Q: What does DFT (PBE) give for Fe2Co2Ni (C2/m) (at 2.5 GPa)?
A: The cell volume per atom is 11.1 Å^3/atom.

Task: estimate the DFT (PBE) result for Ta4RuAl11 (C222).
Answer: N(E) within ~0.4 eV of EF 0.407 states/eV per atom

Task: estimate the DFT (PBE) result for Sc2In2AlGaN6 (#6) (biaxially strained by -1% in the (010) plane).
Answer: unit-cell edge length a 5.482 Å, b 3.196 Å, lattice parameter c 7.598 Å, calculated density 6.242 g cm⁻³, avg. NN distance rNN 2.162 Å and smallest first-neighbour distance of scandium 2.162 Å

Task: estimate the rev-vdW-DF2 result for GeSSe (#156).
Answer: ΔHf -0.22 eV atom⁻¹

Task: estimate the PBE+D3(BJ) result for Mo4SSe5Te2 (#156) (biaxially strained by -0.8% in the (0001) plane).
Answer: mh* (harmonic average over directions) 1.105 m_e, energy difference ΔE with respect to the unstrained lattice 1.932 meV atom⁻¹ and mean in-plane stress (negative in compression) -1.733 GPa

Task: estimate the DFT (r2SCAN) result for Cu3CSe (Amm2).
Answer: N(E) within ~0.2 eV of EF 0.444 states/eV per atom

Task: estimate the PET-OMat-S (machine-learned potential) result for LuBa2Cu3O6 (#123) (biaxially strained by +2% in the (110) plane).
Answer: energy difference ΔE with respect to the unstrained lattice 6.240 meV atom⁻¹ and mean in-plane stress (negative in compression) 3.221 GPa

Task: estimate the PBE+D3 result for rock-salt AgCl (shear strain of +4.5% between the [001] and [110] directions) (remark: doubtful).
Answer: mh* (harmonic average over directions) 0.678 m_e

Q: What does optB88-vdW give for Cs2CaSnBr6 (#123) (pressure: 2 GPa)?
A: The calculated bandgap energy is 1.10 eV.

Q: What does DFT (PBE) give for InPS4 (I-4) (at 3 GPa)?
A: The unit-cell edge length a is 5.527 Å, the lattice parameter c is 9.021 Å, the calculated density is 3.302 g cm⁻³, the avg. NN distance rNN is 2.123 Å, the smallest first-neighbour distance of phosphorus is 2.049 Å and the d_max from P to its first coordination shell is 2.049 Å.
As measured, InPS4 (tetragonal, I-4) at ambient pressure has a = 5.623 Å and a density of 3.16 g/cm³.

Task: estimate the PET-OMat-S (machine-learned potential) result for Mn6GaAl (Cmmm) (+2.4% biaxial strain in the (001) plane).
Answer: energy difference ΔE with respect to the unstrained lattice 9.746 meV atom⁻¹ and mean in-plane stress (negative in compression) 5.271 GPa

Q: What does DFT (PBEsol) give for YTaO4 (#115) (pressure: 4.5 GPa)?
A: The calculated minimum vertical band gap is 2.802 eV.
When YTaO4 (C2/c) at ambient pressure is measured, the optical gap is 5.0 eV (single crystal, absorption edge from Tauc plots of polarized transmittance).

Task: estimate the PET-MAD-S 1.6 (machine-learned potential) result for Pb3Sn2S2Se3 (#166) (biaxially strained by +2% in the (10-10) plane).
Answer: cell volume per atom 28.1 Å^3/atom

Q: What does PET-OMat-S (machine-learned potential) give for PdPt2Co3O6 (#12) (biaxially strained by +2.4% in the (001) plane)?
A: The cell volume per atom is 10.9 Å^3/atom.

Task: estimate the DFT (PBE) result for ScV2N2I (#187).
Answer: ΔHf -0.68 eV atom⁻¹

Task: estimate the DFT (PBE) result for ScGe2NbO6 (#38).
Answer: ΔHf -2.24 eV atom⁻¹

Q: What does PW91 give for BaSrHg10 (P6/mmm)?
A: The N(E) within ~0.4 eV of EF is 0.429 states/eV per atom.

Task: estimate the PBE0 result for Al4TeSe2S (#156) (+1.5% equibiaxial strain in (0001), other strain components zero).
Answer: calculated minimum vertical band gap 2.812 eV

Task: estimate the r2SCAN+D3(BJ) result for CuGaO2 (I4mm) (at 12 GPa).
Answer: mean Fermi velocity ⟨vF⟩ 5.588 10⁵ m/s

Q: What does revPBE give for IrCo2Ni (#166) (remark: not the ground state)?
A: The magnetization M is 1.18 μ_B/atom.

Task: estimate the PET-OMat-S (machine-learned potential) result for ordered AlAs0.25Sb0.75 (#8) (biaxially strained by +0.75% in the (010) plane).
Answer: cell volume per atom 28.7 Å^3/atom

Q: What does DFT-LDA give for TiW3 (#10)?
A: The cell volume per atom is 15.2 Å^3/atom.

Q: What does PBE+D3(BJ) give for ordered Hg0.5Zn0.5Se (#156)?
A: The ΔHf is -0.39 eV atom⁻¹.

Task: estimate the GFN1-xTB (tight binding) result for PbSi5N8 (I-4).
Answer: mh* (harmonic average over directions) 1.681 m_e